Simulation summary

compound & symmetry & system & theory & remark & top zone-centre optical mode [cm^-1] & expt. \\
\hline
VNbCN & P3m1, trigonal & - & PET-MAD-S 1.6 (machine-learned potential) & without LO-TO splitting & 711 & - \\
AlBP2 & P-4m2 & -2.25% biaxial strain in the (110) plane & DFT (PBE) & without LO-TO splitting & 671 & - \\
AlB2N2P & P3m1 & - & BLYP & without LO-TO splitting & 1008 & - \\
fluorite-type SnO₂ & - & - & DFT (PBEsol) & without LO-TO splitting & 517 & SnO2 (P42/mnm): highest zone-centre phonon = 781 cm⁻¹ (Raman) \\
L10 TiAl & - & +3% equibiaxial strain in (001), other strain components zero & r2SCAN meta-GGA & without LO-TO splitting & 284 & - \\
Li₂RhAl & F4̄3m, cubic & - & PET-OMAD-S (machine-learned potential) & without LO-TO splitting & 442 & - \\
2H-Ag & - & +1% [11̄00] uniaxial strain & DFT (PBEsol) & without LO-TO splitting & 178 & - \\
SrAuSb & P6₃/mmc, hexagonal & - & DFT (PBEsol) & without LO-TO splitting & 156 & - \\
orthorhombic FeS₂ & - & - & DFT (PBEsol) & without LO-TO splitting & 484 & highest zone-centre phonon = 455 cm⁻¹ (Raman scattering) \\
ordered Sc₀.₅Al₀.₅N & P4/mmm, tetragonal & - & PET-OMAD-S (machine-learned potential) & without LO-TO splitting & 624 & - \\
2H-ZnS & - & pressure: 5 GPa & DFT (PBEsol) & without LO-TO splitting & 365 & ZnS (F-43m) at ambient pressure: highest zone-centre phonon = 277 cm⁻¹ (Raman scattering at room temperature) \\
MgZnO2 & R3m & +0.75% biaxial strain in the (0001) plane & PET-MAD-S 1.6 (machine-learned potential) & without LO-TO splitting & 556 & - \\